Simulation summary

* tetragonal Mg4SSeTe2 (space group P-42m), (001)-plane biaxial strain: -0.5%: HSE06@PBE calculated band gap 2.5 eV
* trigonal Bi4GeTe7 (space group P-3m1), shear strain of +4.5% between the [1-100] and [0001] directions: PBE0 calculated band gap 1.3 eV [measured: unstrained Bi4GeTe7 (P-3m1): band gap = 0.21 eV (powder, temperature dependence of resistivity in the intrinsic region)]
* Cs2Se (space group Pnma), started as P21/c: PBEsol calculated band gap 1.9 eV
* Cu2O (space group Pn-3m), -0.75% uniaxial strain along [001]: HSEsol calculated band gap 1.9 eV [measured: unstrained Cu2O (cuprite, Pn-3m): band gap = 2.1 eV]
* tetragonal CdO2Sn (space group P4mm): HSE06@PBE calculated band gap 1.1 eV
* Zn4HgTe5 (space group Imm2): PBE0@PBE calculated band gap 2.0 eV
* Cu2ScGaO4 (space group P-31m): HSE06 calculated band gap 2.9 eV
* tetragonal Si3Sn (space group P-4m2), (001)-plane biaxial strain: +1.6%: HSE06@PBE calculated band gap 0.9 eV
* cubic Mg4O8SiSn (space group F-43m): PBEsol calculated band gap 3.1 eV
* orthorhombic GaN8Sc4Y3 (space group Pmmm): HSE06 calculated band gap 1.1 eV
* rhombohedral Li2NbO6Ta (space group R3), ε_[0001] = +1%, uniaxial: HSE06@PBE calculated band gap 5.4 eV
* tetragonal Si2W (space group I4/mmm), ε_[100] = -0.75%, uniaxial: rSCAN calculated band gap 0.0 eV [measured: Si2W (hexagonal, P6222): band gap = 0.4 eV (film, thermal gap from intrinsic region above 800 K, metastable phase, sheet resistivity vs temperature)]
* tetragonal LiO2Sb (space group P4mm), ε_[110] = -1.6%, uniaxial: HSE06@PBE (remark: doubtful: the step to a band edge, which was taken from another method's bands, may not hold here) calculated band gap 2.2 eV
* Mo2S3Se, sheet: PBEsol calculated band gap 1.7 eV
* orthorhombic FeSn2 (space group Fmmm), ε_[001] = +2%, uniaxial: PW91 calculated band gap 0.0 eV
* orthorhombic Si4TiV (space group Amm2): WC calculated band gap 0.0 eV
* rhombohedral KNbSe3 (space group R3m): r²SCAN calculated band gap 0.3 eV
* tetragonal CuFe2O6Sr3 (space group P4/mmm), (001)-plane biaxial strain: +1.6%: PBEsol calculated band gap 0.0 eV
* monoclinic Si4V3Zr (space group Pm): revTPSS calculated band gap 0.0 eV
* monoclinic GeNi4Si3 (space group Pm): PBE calculated band gap 0.0 eV
* InGaAlN3 (space group Cm), +3.38% shear strain between [001] and [010]: r²SCAN calculated band gap 1.3 eV
* trigonal Br2CsK (space group P-3m1), +1.5% biaxial strain in (0001), no Poisson relaxation: GW (G0W0 from PBE) calculated band gap 6.6 eV
* WCrO6 (space group P4/mmm), at 6 GPa: PBEsol calculated band gap 0.0 eV
* rhombohedral AlBiO3: HSE06@PBE calculated band gap 4.1 eV